{"compound": "InAl4N2P3", "space_group": "R3m", "method": "LDA", "lowest optical phonon at the zone centre (negative if imaginary) [cm⁻¹]": 58.64}
{"compound": "L10 VPt", "system": "-2% uniaxial strain along [001]", "method": "GGA-PBEsol", "remark": "without LO-TO splitting", "highest zone-center phonon frequency [cm⁻¹]": 244}
{"compound": "ZrW2N3", "space_group": "R32", "method": "GGA-PBEsol", "formation energy [eV per atom]": -0.85}
{"compound": "NbZr2SiC4", "space_group": "P3m1", "method": "GGA-PBEsol", "density of states within about 0.2 eV of the Fermi level [states/eV per atom]": 0.384, "shear modulus (Hill average) [GPa]": 49.18, "Young's modulus (Hill average) [GPa]": 134.4, "elastic constant C11 [GPa]": 251.0, "elastic constant C12 [GPa]": 114.3, "elastic constant C13 [GPa]": 121.2}
{"compound": "AuCuCoSn", "space_group": "P3m1", "system": "at 5 GPa", "method": "r²SCAN", "resistivity times mean free path, ρλ (in the basal plane) [10⁻¹⁶ Ω m²]": 12.43, "resistivity times mean free path, ρλ (along c) [10⁻¹⁶ Ω m²]": 18.44}
{"compound": "Mn6N", "space_group": "P-31m", "system": "+0.8% biaxial strain in the (0001) plane", "method": "WC", "calculated band gap [eV]": 0.00}
{"compound": "NaAlVO4", "space_group": "I-4", "method": "LDA", "volume [Å³ per atom]": 14.1}
{"compound": "antiperovskite Mn4N", "space_group": "Pm-3m", "system": "at 12 GPa", "method": "HSE03", "net magnetic moment [μB per atom]": 2.98, "lab value": "Mn4N (Pm-3m) at ambient pressure: saturation moment per atom = 0.22 μB"}
{"compound": "Ta2SiC", "space_group": "P63/mmc", "system": "on the lattice of Ta2GaC", "method": "HSE", "calculated band gap [eV]": 0.00}
{"compound": "AuRhIn2", "space_group": "P4/mmm", "method": "r²SCAN", "density [g/cm³]": 12.23, "mean distance to the nearest neighbour [Å]": 2.859, "lattice constant a [Å]": 4.649, "lattice constant c [Å]": 3.328, "mean distance from the Au site to its 8 nearest neighbours [Å]": 2.859}
{"compound": "ScAlO3", "space_group": "Pmc21", "method": "r²SCAN", "density [g/cm³]": 3.958, "mean distance to the nearest neighbour [Å]": 1.865, "lattice constant a [Å]": 3.256, "lattice constant b [Å]": 5.678, "lattice constant c [Å]": 5.444, "mean distance from the Sc site to its 8 nearest neighbours [Å]": 2.263, "lab value": "ScAlO3 (perovskite, Pnma): density = 4.28 g/cm³"}
{"compound": "RuPt", "space_group": "P4/mmm", "system": "on the lattice of FePt", "method": "MACE-MPA-0 (machine-learned potential)", "lowest optical phonon at the zone centre (negative if imaginary) [cm⁻¹]": 169.9}
{"compound": "LaGa4", "space_group": "I4/mmm", "method": "GGA-PBEsol", "density of states within about 0.2 eV of the Fermi level [states/eV per atom]": 0.373, "Drude plasma energy (mean over directions) [eV]": 4.986, "Drude plasma energy (in the basal plane) [eV]": 5.631, "Drude plasma energy (along c) [eV]": 3.342, "resistivity times mean free path, ρλ (mean over directions) [10⁻¹⁶ Ω m²]": 16.23, "resistivity times mean free path, ρλ (in the basal plane) [10⁻¹⁶ Ω m²]": 13.29}
{"compound": "Sc2TiGa", "space_group": "P4/mmm", "method": "HSEsol", "bulk modulus [GPa]": 89}
{"compound": "Ti6In2C", "space_group": "P4/mmm", "method": "MACE-MPA-0 (machine-learned potential)", "elastic constant C44 [GPa]": 83.50, "Poisson's ratio (Hill average)": 0.278, "longitudinal speed of sound in a polycrystal [km/s]": 5.532, "transverse speed of sound in a polycrystal [km/s]": 3.065, "elastic Debye temperature [K]": 400.0}
{"compound": "Cs2MgH4", "space_group": "I4/mmm", "method": "LDA", "static dielectric constant": 8.6}